| compound | space group | system | method | remark | net magnetic moment μ [μ_B/atom] | expt. |
|---|---|---|---|---|---|---|
| K<sub>2</sub>V<sub>8</sub>O<sub>17</sub> | C2/m | - | r2SCAN | - | 0.3 | - |
| MnNiP | P-62m | - | r2SCAN | - | 1.1 | - |
| SrBiFeMnO<sub>6</sub> | R3 | uniaxial strain ε = -4.5% along [0001] | PBE+U | - | 0.8 | - |
| strontium cobalt molybdenum oxide Sr4CoMoO8 | Cmmm | - | r2SCAN | - | 0.0 | - |
| L10 NiFe | - | - | revPBE | - | 1.6 | NiFe (alloy, Fm-3m): saturation moment per atom = 1.64 μB (magnetic induction) |
| Cu<sub>2</sub>GaVSe<sub>4</sub> | I-4 | in the Cu<sub>2</sub>GaAlSe<sub>4</sub> lattice | PBE | - | 0.2 | - |
| HgMnSi | F-43m | in the AuMnSi lattice | r2SCAN | - | 1.5 | - |
| BiVBr<sub>6</sub> | - | atomically thin sheet, uniaxially strained by +3% along a shortest lattice vector | PBE | - | 0.2 | - |
| Mo<sub>4</sub>FeCoB<sub>4</sub> | P4/m | - | PW91 | - | 0.2 | - |
| MnFeI<sub>4</sub> | - | atomically thin sheet | PBEsol+U | not the ground state | 1.5 | - |
| Mn6IrFeN2 | Fm-3m | - | PW91 | - | 0.5 | - |
| Fe2PtPd | Cmcm | - | optB88-vdW | - | 1.7 | - |
| CdMnGeO<sub>4</sub> | Imma | under biaxial strain of -1.2% in the (001) plane | PBEsol | - | 0.0 | - |
| HfZr<sub>2</sub>MoO<sub>8</sub> | Pmm2 | - | PBE | - | 0.2 | - |
| LiAgFeTe<sub>2</sub> | C2/m | pressure: 3 GPa | PBEsol | not the ground state | 0.6 | - |
| tetragonal Pb2SnRuO6 (lead tin ruthenium oxide) | No. 123 | P = 9 GPa | r2SCAN | - | 0.2 | - |